DFT results

1. TiAl3-type InPd3 (I4/mmm): PBE mean atomic volume 16.4 Å³/atom
2. tetragonal TiHfCAs (P4/mmm): r2SCAN Θ_D (elastic) 473.6 K
3. hexagonal LuCdGe (P6_3mc): PBEsol bulk modulus B 77 GPa
4. B3 BeTe: HSE06 computed minimum vertical band gap 4.487 eV [experimental value: smallest direct gap 4.1 eV (zinc blende, 300 K, optical reflection)]
5. cubic TaMo (Pm-3m), at the lattice parameters of WMo: PBEsol+SOC density of states within about 0.2 eV of the Fermi energy 0.509 states/eV per atom
6. rocksalt BaTe (Fm-3m): PBE+D3(BJ) mean atomic volume 42.5 Å³/atom [experimental value: volume 42.62 Å³/atom (diffraction)]
7. SrAg5 (P6/mmm): PBEsol unit cell dimension a 5.615 Å, lattice parameter c 4.580 Å, mass density 8.325 g/cm^3, mean distance to the closest neighbouring atom 2.878 Å [experimental value: a = 5.675, c = 4.619 Å (CaCu5 type), density 8.16 g/cm³ (hexagonal)]
8. rhombohedral KScO2 (R-3m): PET-OMat-S (machine-learned potential) average lattice thermal conductivity at 300 K 7.190 W/m-K, phonon thermal conductivity κ_ph in the plane normal to c at 300 K 8.175 W/m-K, lattice thermal conductivity κ_L along c at 300 K 5.220 W/m-K, average lattice thermal conductivity of the isotopically pure crystal at 300 K 7.235 W/m-K
9. tetragonal Pt2Si, under an applied pressure of 1.5 GPa: RPBE density of states within about 0.2 eV of the Fermi energy 0.255 states/eV per atom, ⟨v_F⟩ 10.41 10⁵ m/s
10. tetragonal HfZrSi2O8 (I-4m2): PBEsol (remark: doubtful) electron effective mass 1.88 m_e
11. rhombohedral MgGeO3 (R-3c): PBEsol (remark: without LO-TO splitting) ω_max(Γ) 772 cm-1 [experimental value: MgGeO3 (R-3): highest zone-centre phonon 719 cm⁻¹ (powder, 293 K, Raman spectroscopy)]
12. rocksalt SrO (Fm-3m), +0.75% (001) biaxial strain: HSE06@PBE computed minimum vertical band gap 5.079 eV [experimental value: unstrained SrO (NaCl structure, Fm-3m): smallest direct gap 5.79 eV (2 K, at X)]
13. cubic AuAlGa (F-43m), (1,1) superlattice: r2SCAN bulk modulus B 109 GPa
14. body-centered cubic V, +1.5% (110) biaxial strain: optB88-vdW mean atomic volume 13.4 Å³/atom [experimental value: unstrained V (Im-3m): volume 13.86 Å³/atom (diffraction)]
15. rhombohedral TaTi2B6 (R-3m): PET-OMAD-S (machine-learned potential) speed of sound (shear waves, polycrystal) 5.673 km/s, Θ_D (elastic) 904.7 K
16. trigonal Pt2Ga3 (P-3m1): PBE mean atomic volume 17.0 Å³/atom [experimental value: volume 15.95 Å³/atom (diffraction)]